DFT results

TiRuNiAl (P4mm) | PET-OMat-S (machine-learned potential) (remark: without LO-TO splitting) | top zone-centre optical mode 390 cm-1
Ag2NiSn (P4/nmm, #129), (100) slab, film thickness 8.3 Å | PET-OMat-S (machine-learned potential) | surface energy 0.8 J m⁻²
Li3SbTe4 (P-43m, #215) | r2SCAN meta-GGA | theoretical largest energy gap near the Fermi level 1.189 eV | theoretical E_LUMO − E_HOMO 1.037 eV
GeC3 (P-4m2) | PET-OMat-S (machine-learned potential) | V/N 9 Å³/atom
TaTe2 (tantalum(IV) telluride) (R-3m, #166), nanosheet, 3 ML | r2SCAN+rVV10 | D(E) averaged from about 0.2 eV below to about 0.2 eV above EF 0.587 states/eV per atom
ordered TiSi0.5Ge1.5 (C2, #5), (100) slab, film thickness 6.5 Å | PW91 | D(E) averaged from about 0.2 eV below to about 0.2 eV above EF 0.683 states/eV per atom
Ga3Al2P2As3 (Cm, #8), neutral As on the P site (next to 3 Al and 1 Ga), 30-atom supercell | HSE06@PBE | theoretical largest energy gap near the Fermi level 1.786 eV | theoretical E_LUMO − E_HOMO 1.786 eV
HfO2 (hafnium(IV) oxide) (Pca21, #29), (100) slab, film thickness 5.2 Å | optB86b-vdW (remark: doubtful: it includes the strain energy of another functional's geometry) | surface energy 1.6 J m⁻²
MgS (magnesium monosulfide) (P63mc, #186), (10-10) slab, film thickness 3.5 Å | PBE0@PBE | theoretical VBM–CBM gap 5.3 eV
MgY2GeSb (Pmc21, #26) | PET-MAD-S 1.6 (machine-learned potential) | modulus of rigidity (Hill average) 22.40 GPa | VRH Young's modulus 57.99 GPa | maximum zone-centre phonon frequency ω_max of the modelled cell 228.2 cm-1 | ΔH_mix relative to MgY2Ge2 (P4/mbm) and MgY2Sb2 (P4/mbm) 42.15 meV atom⁻¹
Bi2O3 (bismuth sesquioxide) (P-421c, #114), (001) slab, film thickness 8.3 Å | optB88-vdW | CBM depth below vacuum 4.8 eV
InGa2SbAs2 (P3m1, #156), Ga-site Cd (next to 1 As and 3 Sb), 25% Cd doping | DFT (PBEsol) | a 4.186 Å | lattice constant c 10.69 Å | mean dopant-site bond length (CN = 4) 2.729 Å | atomic volume change ΔΩ/Ω0 1.787 %
Ti5MoN6 (C2/m, #12), (100) slab, film thickness 13.4 Å | r2SCAN meta-GGA | WF 3.2 eV
TaAs (I41md), (110) surface, 6.1 Å film | PET-OMat-S (machine-learned potential) | surface energy 1.8 J m⁻²
InGaSc2Al4O12 (P-1, #2) | DFT (PBE) | average distance from Ga to its 4 nearest neighbors 1.944 Å
Sr3HfTi2O9 (P4/mmm), Bi substituting for Sr (site 2 of 2), 1 in 6 | DFT (PBE) | a 4.033 Å | lattice constant c 11.95 Å | mean dopant-site bond length (CN = 12) 2.784 Å | atomic volume change ΔΩ/Ω0 0.180 %
Ge3Si11 (Cm, #8), neutral Si vacancy (site 10 of 11), Ge-rich limit, 56-atom supercell | DFT (PBEsol) | formation enthalpy 3.4 eV
La2Co2O3Se2 (I4/mmm, #139) | DFT (PBEsol) (remark: not the ground state) | V/N 16 Å³/atom; vs measured: volume = 16.73 Å³/atom (10 K, diffraction)
MgZnGe2O6 (R3, #146), Ge-site Ga (site 2 of 2), 25% Ga doping | r2SCAN+D3(BJ) | theoretical largest energy gap near the Fermi level 3.182 eV | theoretical E_LUMO − E_HOMO 0.000 eV
RbAg4In6 (P-6m2, #187), Ag-site Hg (9-fold site), 25% Hg doping | rev-vdW-DF2 | D(E) averaged from about 0.4 eV below to about 0.4 eV above EF 0.363 states/eV per atom
chalcopyrite zinc tin diarsenide, (110) slab, film thickness 6.2 Å | optB88-vdW | ionisation energy 4.9 eV
LiRh2Si2 (P4/mbm, #127), neutral Rh vacancy, 30-atom supercell | DFT (PBEsol) | D(E) averaged from about 0.4 eV below to about 0.4 eV above EF 0.275 states/eV per atom
MoSiC2 (P63mc, #186), (11-20) slab, film thickness 6.2 Å | DFT (PBEsol) | surface energy 2.1 J m⁻²
GaAl4P3Sb2 (R3m, #160), (11-20) slab, film thickness 4.1 Å | DFT (PBE) | CBM depth below vacuum 3.9 eV
ordered Ga0.5Al0.5N (P3m1, #156), (11-20) slab, film thickness 7.8 Å | HSE06@PBE | theoretical lowest direct bandgap 3.504 eV
CdInAlO4 (R3m), neutral O vacancy (site 2 of 4), 28-atom cell | HSE06@PBE | theoretical largest energy gap near the Fermi level 1.417 eV | theoretical E_LUMO − E_HOMO 0.435 eV
CaBi2 (Cmcm, #63), (001) slab, film thickness 9.0 Å | DFT (PBEsol) | nearest-neighbor distance averaged over all atoms 3.114 Å | distance between the top and bottom atomic planes of the slab 6.862 Å | minimum interatomic distance 3.015 Å
Ni2In3 (P-3m1) | r2SCAN meta-GGA (remark: doubtful: it includes the strain energy of another functional's geometry) | ΔEf -0.2 eV per atom; vs measured: formation enthalpy = -104 kJ/mol (at 298 K)
SnSi2CGe2 (Imm2, #44) | PET-OMat-S (machine-learned potential) | V/N 20 Å³/atom
Mg3ZnO4 (Pm-3m), neutral H interstitial, 32-atom cell | mBJ (remark: doubtful) | total magnetic moment per cell 0.999 μB
GaAl5P2As4 (Cm, #8), (010) slab, film thickness 18.0 Å | PBEsol+D3(BJ) (remark: doubtful: it includes the strain energy of another functional's geometry) | surface energy 1.2 J m⁻²
zinc blende aluminum monophosphide, neutral Al vacancy, 32-atom supercell | DFT (PBE) (remark: doubtful: the moment doesn't fit the electron count, so bands are partly filled on this k-mesh) | theoretical largest energy gap near the Fermi level 1.198 eV | theoretical E_LUMO − E_HOMO 0.000 eV; vs measured: undoped AlP (F-43m): band gap = 2.45 eV (300 K)